r²SCAN+rVV10 run on CrAsO3 [R-3, no. 148] finished: formation energy from the elements = -1.90 eV per atom
r²SCAN run on Ti4Nb5O9 [Pmmm, no. 47] finished: magnetic moment per atom = 0.00 μB per atom
r²SCAN+rVV10 run on scheelite-type ThGeO4 finished: magnetic moment per atom = 0.00 μB per atom
r²SCAN run on full-Heusler Cu2MnIn finished: B_0 = 111 GPa
r²SCAN+U run on LiNiF4 [I41md, no. 109] finished: computed minimum direct band gap = 1.72 eV
r²SCANh run on LiNbO3-type PbZnO3 [R3c] finished: magnetic moment per atom = 0.00 μB per atom
r²SCAN run on ScPtAl2 [Cmcm] finished: B_0 = 124 GPa
HSE run on RbYS2 [R-3m, no. 166] finished: computed band gap = 3.26 eV [experiment: RbYS2 (R-3m): band gap = 4.04 eV (doped, band edge in photoluminescence excitation)]
r²SCAN run on BaRh5 [P6/mmm, no. 191] finished: magnetic moment per atom = 0.00 μB per atom
GW (G0W0 from r²SCAN) run on Te6BrCl2 [Cm, no. 8], start: r²SCAN finished: computed band gap = 1.06 eV
HSE run on Mg5CdP2N2 [P4/mmm, no. 123] finished: computed minimum direct band gap = 1.99 eV
r²SCAN run on Mn2RhCu [I4/mmm, no. 139] finished: formation energy from the elements = -0.33 eV per atom